How well do first-principles methods describe AgSCO3F3 (R-3)?

Lattice constant c. Calculations give 32.55 Å with r²SCAN+D3(BJ). Experiment gives 32.66 Å (100 K, diffraction).

Volume. Calculations give 14.7 Å³/atom with SevenNet-l3i5+D3(BJ) (machine-learned potential), 14.49 Å³/atom with rVV10, 13.1 Å³/atom with DFT (LDA), 14.18 Å³/atom with rev-vdW-DF2, 14.14 Å³/atom with r²SCAN+D4, 13.84 Å³/atom with r²SCAN+D3(BJ), 14.48 Å³/atom with optPBE-vdW, 13.82 Å³/atom with r²SCAN+rVV10, 14.36 Å³/atom with SevenNet-0+D3(BJ) (machine-learned potential) and 14.84 Å³/atom with HSE06+D3(BJ). Measurements give 14.78 Å³/atom (100 K, diffraction).

Lattice constant a. Calculations give 5.149 Å with r²SCAN+D3(BJ). In the lab it is 5.312 Å (diffraction).